AlB2-type zirconium diboride by DFT (r2SCAN) (remark: without LO-TO splitting) => ω_max(Γ) 774 1/cm
Heusler FeCo2Ge [Fm-3m, cubic], uniaxial strain ε = +0.8% along [111] by DFT (r2SCAN) => average DOS within approximately ±0.2 eV of the Fermi level 0.154 states/eV per atom, Fermi-surface average of vF 9.826 10⁵ m/s, electron spin polarization in an energy window around EF 97.49 %, maximum local spin moment 3.145 μ_B, energy difference ΔE with respect to the unstrained lattice 0.741 meV atom⁻¹, longitudinal stress in uniaxial tension (+) or compression (−) 2.548 GPa
V-Pd-Pt compound VPd2Pt [P4/mmm, tetragonal], biaxially strained by -0.8% in the (100) plane by SevenNet-l3i5 (machine-learned potential) => lowest q = 0 optical phonon frequency ν_opt (minus sign if imaginary) 59.45 1/cm
AlAsSiS [P3m1, trigonal] by TASK => computed Eg (direct) 2.982 eV
Ca-Li-In compound CaLi2In [Fm-3m, cubic], lattice fixed to that of CaAu2In by HISS+SOC => computed energy gap 0.00 eV
Hf4ZnN2S [P-6m2] by MACE-MPA-0 (machine-learned potential) => mean atomic volume 15.1 Å³/atom
NiFe5 [P2/m] by DFT-PBEsol (remark: doubtful) => mean atomic volume 10.3 Å³/atom
ordered Ba0.25Sr0.75HN [Imm2, orthorhombic] by DFT-PBEsol (remark: without LO-TO splitting) => ω_max(Γ) 3188 1/cm
ordered InP0.4As0.6 [R3m, rhombohedral] by DFT-PBEsol => lowest q = 0 optical phonon frequency ν_opt (minus sign if imaginary) 31.97 1/cm, direction-averaged lattice contribution to the thermal conductivity at 300 K 23.08 W m⁻¹ K⁻¹, lattice thermal conductivity κ⊥ (normal to c) at 300 K 23.54 W m⁻¹ K⁻¹, κph ∥ c at 300 K 22.16 W m⁻¹ K⁻¹, orientation-averaged phonon thermal conductivity at 300 K for isotopically pure material 23.13 W m⁻¹ K⁻¹
LaCuO3 [R-3c], -0.5% biaxial strain in the (10-10) plane by DFT-PBEsol => lowest q = 0 optical phonon frequency ν_opt (minus sign if imaginary) 56.73 1/cm
barium zirconium vanadium oxide (BaZrV2O8) [P-3m1, trigonal] by BEEF-vdW => lowest q = 0 optical phonon frequency ν_opt (minus sign if imaginary) 15.35 1/cm
Pd-Pt-Au-Cu compound PdPtAuCu2 [Cm, monoclinic], external pressure of 10 GPa by hybrid DFT (HSE06) => average DOS within approximately ±0.2 eV of the Fermi level 0.251 states/eV per atom
L12 CrPt3 [Pm-3m, cubic], biaxially strained by +1.5% in the (110) plane by DFT-PBEsol => magnetic moment 0.66 μB per atom; vs experiment: unstrained CrPt3 (Cu3Au type, Pm-3m): saturation moment per atom 0.545 μB (0 K, ordered state)
Sc-Ag-Pd-In compound ScAgPdIn [F-43m, cubic] by hybrid DFT (HSE06) => E_form -0.68 eV atom⁻¹
CuGaAl [P4/nmm] by DFT (r2SCAN) => mean atomic volume 15.7 Å³/atom
CaCu5-type SrPt5 by DFT (r2SCAN) (remark: doubtful) => basal-plane Drude plasma energy ħω_p 4.529 eV
Ta-Pt-Pd compound Ta2PtPd [Cmmm, orthorhombic], biaxially strained by +1.5% in the (001) plane by DFT (r2SCAN) => maximum first-shell Pt–neighbour separation r_max 2.877 Å, out-of-plane strain ε⊥ for the (001) orientation -0.845 %
tantalum molybdenum nitride (Ta2MoN3) [R32, rhombohedral] by DFT (LDA) => average DOS within approximately ±0.4 eV of the Fermi level 0.370 states/eV per atom
LaCuSi [P63/mmc], -3% uniaxial strain along [11-20] by TM => average DOS within approximately ±0.2 eV of the Fermi level 0.722 states/eV per atom
CdGe3I8 [R-3m, rhombohedral] by DFT (LDA) => computed energy gap 1.52 eV
fcc copper by SCAN+rVV10 => mean atomic volume 11.2 Å³/atom; vs experiment: volume 11.60 Å³/atom (diffraction)
La2Ge2Te [R-3m, rhombohedral] by DFT (r2SCAN) => average DOS within approximately ±0.2 eV of the Fermi level 0.380 states/eV per atom, intraband plasma frequency ωp (isotropic average) 3.301 eV, basal-plane Drude plasma energy ħω_p 3.898 eV, bare c-axis plasma frequency ωp,c 1.514 eV, direction-averaged resistivity scaling figure of merit (ρ0λ) 26.50 10⁻¹⁶ Ω m², ρλ perpendicular to the c-axis 19.76 10⁻¹⁶ Ω m²
Hf3PtS3Se5 [P3m1, trigonal], biaxially strained by +2% in the (0001) plane by HISS+SOC => computed energy gap 1.13 eV
SnHfSi2O8 [Cmmm, orthorhombic] by DFT (r2SCAN) => reciprocal of the direction-averaged inverse hole effective mass 1.524 mₑ, G_Hill 142.7 GPa, Young's modulus (Voigt–Reuss–Hill average) 362.9 GPa, VRH Poisson's ratio 0.271, polycrystalline P-wave velocity 8.256 km s⁻¹
CsRb2InBr2Cl2 [P2/m, monoclinic] by DFT-PBEsol => elastic-constant Debye temperature TD 137.1 K
HfAl2Mn3 [P4/mmm], +1.8% shear strain between [100] and [001] by DFT (r2SCAN) => magnetic moment 1.53 μB per atom
tungsten mononitride (WN) [P6_3/mmc, hexagonal] by hybrid DFT (HSE06) (remark: doubtful: it includes the strain energy of another functional's geometry) => ΔE relative to Cm 200.6 meV atom⁻¹
Y2Mn3FeAl4C2 [Fmmm, orthorhombic] by DFT-PBEsol => mixing energy relative to YMn2Al2C and YFe2Al2C in the P4/mmm structure 3.271 meV atom⁻¹, VRH Poisson's ratio 0.229, polycrystalline P-wave velocity 7.360 km s⁻¹, speed of sound (shear waves, polycrystal) 4.362 km s⁻¹, elastic-constant Debye temperature TD 601.4 K
Pd-Zn compound Pd5Zn [Cmmm, orthorhombic] by hybrid DFT (HSE06) => lowest q = 0 optical phonon frequency ν_opt (minus sign if imaginary) 109.1 1/cm
gadolinium niobate (GdNbO4) [I4_1/amd, tetragonal], lattice fixed to that of GdVO4 by PBE0 => maximum local spin moment 6.923 μ_B
Pb4MgS3Se2 [I4mm] by hybrid DFT (HSE06) => computed energy gap 1.20 eV
Ag2Ga2SeSTe2 [C2], +1% biaxial strain in the (001) plane by PBE0+SOC => mean atomic volume 27.2 Å³/atom